Formula; Space group; System; Functional; Remark; Result; lab value
C3 Si5; No. 121; -; Hartree-Fock; -; calculated minimum vertical band gap 6.824 eV; -
yttrium scandium gallium nitride Y₂Sc₂GaN₅; No. 71; -; RS-DDH; -; calculated minimum vertical band gap 1.625 eV; -
KAuBr2; P63/mmc; -; HISS+SOC; -; "calculated minimum vertical band gap 4.720 eV; reciprocal of the direction-averaged inverse hole effective mass 1.669 m_e; shear modulus (VRH average) 1.53 GPa; VRH Young's modulus 4.34 GPa; C11 9.52 GPa; C12 5.94 GPa"; -
Co4 P4 S3 Se1; No. 146; (101̄0) biaxial strain, ε = -1.2%; GW (G0W0@r2SCAN); -; calculated minimum vertical band gap 1.989 eV; -
Al1 Cs1 S1 Se1; No. 40; [001] axis strained uniaxially by -0.5%; LDA; -; calculated minimum vertical band gap 3.073 eV; -
Ca4 Pb1 Se4 Te1; No. 87; -; r2SCAN; -; calculated minimum vertical band gap 2.105 eV; -
Cu2 Ge1 Se2 Te2 Zn1; No. 42; -; HSE06; doubtful; calculated minimum vertical band gap 0.396 eV; -
Rb2AcBiS4; P2/m; at 4 GPa; DSH; -; calculated minimum vertical band gap 3.452 eV; -
yttrium selenide Y₂Se₃; No. 167; constrained to the Sc₂Se₃ lattice; r2SCAN; -; calculated minimum vertical band gap 2.363 eV; -
MgB2GeN4; I-42m; +1.2% uniaxial strain along [100]; r2SCAN; -; calculated minimum vertical band gap 3.649 eV; -
scandium indium aluminum nitride Sc₃In₃AlN₇; No. 160; -; r2SCAN0; -; calculated minimum vertical band gap 3.872 eV; -
barium aluminum sulfide BaAl₂S₄; No. 40; -; TASK; -; calculated minimum vertical band gap 4.968 eV; BaAl2S4 (cubic, Pa-3): band gap 4.1 eV
Na2InSbIBr5; P1; -; MS2; -; calculated minimum vertical band gap 1.868 eV; -
zirconium titanium oxide ZrTiO₄; No. 5; (001) biaxial strain, ε = +1.5%; GW (G0W0@PBE); -; calculated minimum vertical band gap 4.935 eV; unstrained ZrTiO4 (alloy, Pbcn): band gap 3.65 eV (diffuse reflectance at room temperature)
beryllium mercury sulfide BeHg₃S₄; No. 121; (001) biaxial strain, ε = +0.5%; HSE06; -; "calculated minimum vertical band gap 1.385 eV; E_strained − E_unstrained 0.251 meV/atom; mean in-plane stress σ∥ (positive = tensile) 0.359 GPa"; -
calcium magnesium oxide CaMgO₂; No. 152; -; DSH; -; calculated minimum vertical band gap 6.920 eV; -